Calculated properties

HSE06 run on Hf2Zr2GaSi (space group C2) finished: volume per atom = 20 Å3/atom
r2SCAN+D3(BJ) run on Bi3SbS2Se4 (space group Pm) finished: volume per atom = 28 Å3/atom
PBEsol run on MnNi3 (space group I4/mmm) finished: volume per atom = 11 Å3/atom [expt.: MnNi3 (Pm-3m): volume 11.60 Å³/atom (diffraction)]
PBEsol run on SrSn2Se3 (space group Pmc21) finished: volume per atom = 27 Å3/atom
LDA run on UCuGe (space group P-6m2) finished: volume per atom = 18 Å3/atom
PBEsol run on SnGe3RuP4 (space group P1) finished: volume per atom = 19 Å3/atom
SCAN+rVV10 run on Bi4Te4SO (space group P2/m) finished: volume per atom = 29 Å3/atom
PET-OMat-S (machine-learned potential) run on Li2CaI4 (space group C2/m) finished: volume per atom = 38 Å3/atom